Calculated properties

Formula & Symmetry & Functional & Cell volume per atom [Å3/atom] & experiment \\
\hline
CuAsSe & Pnma & PBEsol & 21.0 & CuAsSe (Pbcn): volume 21.29 Å³/atom (diffraction) \\